DFT results

Compound, Symmetry, System, Method, "Theoretical direct gap Eg,dir [eV]", experiment
CdZnTe2, P3m1, -, HSE, 1.663, -
C20F14N4, P-1, at 3 GPa, DD-RSH-CAM, 3.818, -
Bi3SbTe6, R3m, on the lattice of Bi3AsTe6, DFT-LDA, 0.289, -
SnGeO4, Cmmm, -, GW (G₀W₀@PBE), 2.565, -
hexagonal La2O2S, -, -, DFT-LDA, 3.360, -
C10HgMn2O10, P-1, -, vdW-DF-C09, 3.122, -
wolframite-type MgWO4, P2/c, (001)-plane biaxial strain: -0.5%, GW (G₀W₀@r2SCAN), 5.453, "MgWO4 (P2/c): optical gap 4.17 eV (at an unstated temperature, by ultraviolet–visible spectroscopy, on a sample made by solid-state reaction)"
Cs2GeCl3Br, I4mm, -, evGW0@r2SCAN, 3.017, -